When WMo₃S₃Se₅ in No. 6 is calculated with GW (G₀W₀@r2SCAN), the calculated widest band gap in the vicinity of the Fermi level is 1.255 eV and the calculated E_gap (HOMO-LUMO) is 1.255 eV. When Ga₅Al₂As₅Sb₂ in No. 1 is calculated with r²SCAN, the calculated widest band gap in the vicinity of the Fermi level is 0.983 eV and the calculated E_gap (HOMO-LUMO) is 0.983 eV. We ran r2SCAN0 on the neutral point defect Y_Sc (site 3 of 4) in YSc₂GaN₄ in No. 160 (simulation box of 48 atoms) and found that its calculated widest band gap in the vicinity of the Fermi level is 2.208 eV and its calculated E_gap (HOMO-LUMO) is 2.208 eV. When KTlTe₅ in No. 8 is calculated with M06-SX, the calculated widest band gap in the vicinity of the Fermi level is 0.786 eV and the calculated E_gap (HOMO-LUMO) is 0.786 eV. When the neutral point defect Va_Se (next to 1 Cd, 2 Mg and 1 Zn) in Mg₂CdZnSe₄ in No. 8 (simulation box of 32 atoms) is calculated with LDA, the calculated widest band gap in the vicinity of the Fermi level is 1.134 eV and the calculated E_gap (HOMO-LUMO) is 1.134 eV. We ran HSE06 on CdZn₆Se₃Te₄ in No. 8 and found that its calculated widest band gap in the vicinity of the Fermi level is 1.016 eV and its calculated E_gap (HOMO-LUMO) is 1.016 eV. When cinnabar-type CdTe is calculated with r2SCAN0, the calculated widest band gap in the vicinity of the Fermi level is 1.870 eV and the calculated E_gap (HOMO-LUMO) is 1.870 eV. As measured, CdTe (zinc blende, F-43m) has a band gap of 1.5 eV. We ran HSE06 on the point defect Cd_Nb in GdNbO₄ in No. 15 (substituted fraction x = 1/4) and found that its calculated widest band gap in the vicinity of the Fermi level is 2.841 eV, its calculated E_gap (HOMO-LUMO) is 0.000 eV, its net magnetic moment of the simulation cell (spin only) is 25 μ_B and its highest spin magnetic moment among all atomic sites is 6.851 μ_B. Experimentally, GdNbO4 (C2/c) has an optical gap of 4.93 eV (from a fit that allows for excitons, at an unstated temperature, by diffuse reflectance, on a powder). We ran HSE06 on the point defect N_P in B₄PAs₂Sb in No. 25 (substituted fraction x = 1/8) and found that its calculated widest band gap in the vicinity of the Fermi level is 1.205 eV and its calculated E_gap (HOMO-LUMO) is 1.205 eV. We ran HSE06 on the neutral point defect Oᵢ in Ga₅AlN₆ in No. 6 (simulation box of 24 atoms) and found that its calculated widest band gap in the vicinity of the Fermi level is 3.357 eV and its calculated E_gap (HOMO-LUMO) is 3.357 eV. When Cu substituting for Zn in Be3ZnSe4 in P-43m (1 in 8) is calculated with HSE12 (remark: doubtful: the k-mesh, or the interpolation on it, may be too coarse), the calculated widest band gap in the vicinity of the Fermi level is 2.746 eV. We ran HSE06 on Mg₂ZnTe₃ in No. 9 and found that its calculated widest band gap in the vicinity of the Fermi level is 2.862 eV and its calculated E_gap (HOMO-LUMO) is 2.862 eV.